First-principles data

hexagonal CoNi3 in P6_3/mmc, #194 was studied in EAM (force field), where its volume equals 11.0 A^3/atom.
rhombohedral Rh3Zr2Y2 in R-3m, #166 (-1% (0001) biaxial strain) was studied in r2SCAN, where its computed band gap E_g equals 0.00 eV.
tetragonal MnPtHf in I4mm, #107 was studied in r2SCAN, where its volume equals 17.0 A^3/atom.
Within LDA, monoclinic TiZrHfTe6 in Cm, #8 (uniaxial strain ε = +2% along [010]) is found to have a DOS within ~0.2 eV of E_F of 0.366 states/eV per atom.
Within HSE06, CoPt2Ni9 in P-3m1 (+1% biaxial strain in the (0001) plane, other dimensions held) is found to have a DOS within ~0.4 eV of E_F of 0.291 states/eV per atom, an electron spin polarization in an energy window around E_F of -39.93 % and a maximum local spin moment of 2.107 μB.
Within rev-vdW-DF2, rhombohedral Sb4Se3 in R-3m, #166 (-3% (0001) biaxial strain) is found to have a strain component in the direction normal to (0001) of 4.141 %.
Within LDA, trigonal CoIrRu in P3m1, #156 (under 12 GPa) is found to have a magnetic moment per atom of 0.41 μB per atom.
Within r2SCAN, tetragonal SnAuCu in I4/mmm, #139 ((001) biaxial strain, ε_∥ = +3%, ε_⊥ = 0) is found to have a DOS within ~0.2 eV of E_F of 0.311 states/eV per atom, an energy relative to the unstrained structure of 18.45 meV atom⁻¹ and an average in-plane normal stress (+ tensile, − compressive) of 5.039 GPa.
cubic AlPtCoTi in F-43m, #216 (+2.4% strain along the [001] axis, no transverse cell relaxation) was studied in PBEsol, where its element-resolved orbital moment for the most magnetic element equals 0.025 μB and its stress along the uniaxial loading direction (positive for tension) equals 4.007 GPa.
tetragonal GaNi6Mn in P4/mmm, #123 was studied in PBEsol (remark: without LO-TO splitting), where its maximum zone-center phonon frequency (no LO-TO splitting) equals 296 cm⁻¹.
Within EAM (force field), Co7Mo6 μ phase is found to have a volume of 13.6 A^3/atom. Measurements on it find a volume of 12.90 Å³/atom (diffraction).
Within r2SCAN, scheelite WSrO4 in I4_1/a, #88 (-3.6% (110) biaxial strain) is found to have an energy relative to the unstrained structure of 16.55 meV atom⁻¹ and an average in-plane normal stress (+ tensile, − compressive) of -4.437 GPa.
Within PBEsol, rhombohedral Co3CdO4 in R-3m, #166 is found to have a volume of 10.1 A^3/atom.
Ta5MoSi2 in P-4m2 was studied in PBEsol+DMFT, where its long-time d-shell moment in the paramagnet (maximum over sites) equals 0.116 μB, its largest instantaneous d-shell moment m_inst equals 1.731 μB and its mass enhancement m*/m equals 1.017.
Within MACE-MPA-0 (machine-learned potential), hexagonal AlRu7 in P-6m2, #187 is found to have a volume of 13.9 A^3/atom.
NiSe2 in C2/m (+1.2% biaxial strain in the (001) plane) was studied in PET-OMAD-S (machine-learned potential), where its energy relative to the unstrained structure equals 2.118 meV atom⁻¹ and its average in-plane normal stress (+ tensile, − compressive) equals 1.641 GPa.
Within rev-vdW-DF2, tetragonal AlRh2Nb2Sb in I-42d, #122 (remark: doubtful: the gap is so narrow that the bands may be crossed or inverted) is found to have a computed direct gap E_g,dir of 0.122 eV.
Within TM, trigonal Mg4BC in P-3m1, #164 (ordered P-3m1 structure with 0% unlike-atom pairs) is found to have a volume of 14.7 A^3/atom.
rhombohedral ReCaF6 in R-3, #148 (-2.4% strain along the [0001] axis, no transverse cell relaxation) was studied in LDA, where its magnetic moment per atom equals 0.38 μB per atom.
monoclinic ordered Sr0.5Ca0.5N2 in C2, #5 (under 6 GPa) was studied in r²SCAN+rVV10, where its computed band gap E_g equals 0.00 eV.
hexagonal Pd2ZrSb in P6_3/mmc, #194 (at the lattice parameters of ZrNi2Sb) was studied in PET-OMat-S (machine-learned potential), where its elastic stiffness c44 equals 89.12 GPa, its ν (Hill average) equals 0.399, its polycrystalline longitudinal sound velocity equals 5.910 km/s, its transverse acoustic velocity v_T in polycrystalline form equals 2.418 km/s and its Debye temperature derived from elastic moduli equals 322.9 K.
cubic TcCaF6 in Fm-3m, #225 was studied in PET-MAD-S 1.6 (machine-learned potential), where its bulk elastic modulus equals 60 GPa.
Within LAK, monoclinic NiPd2CoSi4 in Pm, #6 is found to have a DOS within ~0.2 eV of E_F of 0.249 states/eV per atom.
Within PBEsol, orthorhombic Ni3PdPtMn5 in Amm2, #38 is found to have a volume of 13.0 A^3/atom.
hexagonal TiC in P-6m2, #187 was studied in HSE06 (remark: doubtful: the cell is unstable against strain in DFT), where its elastic stiffness c11 equals 412.5 GPa, its elastic stiffness c12 equals 96.62 GPa, its elastic stiffness c13 equals 167.5 GPa, its elastic stiffness c33 equals 485.9 GPa and its elastic stiffness c44 equals -108.9 GPa.
Within r²SCAN+rVV10, BF2 in P21/c is found to have a median optical transition energy of 14.17 eV.
Within PBEsol, rhombohedral Bi2Ca3 in R-3c, #167 is found to have a volume of 37.8 A^3/atom.
Ca5Pt2Sn in I4/mcm (on the lattice of Sr5Pt2Sn) was studied in WC, where its DOS within ~0.4 eV of E_F equals 0.493 states/eV per atom.
Within r2SCAN, orthorhombic MgLi2Br4 in Cmmm, #65 (uniaxial strain ε = -0.8% along [010]) is found to have an energy relative to the unstrained structure of 0.142 meV atom⁻¹ and a stress along the uniaxial loading direction (positive for tension) of -0.251 GPa.
Within r2SCAN, Sc5Bi4Se in I4/mmm is found to have a ΔE_f of -1.02 eV atom⁻¹.
Within LDA, MgAg2SiS2Se2 in C2 is found to have a volume of 22.2 A^3/atom.
tetragonal Ni2CoTa in I4/mmm, #139 was studied in EAM (force field), where its bulk elastic modulus equals 218 GPa.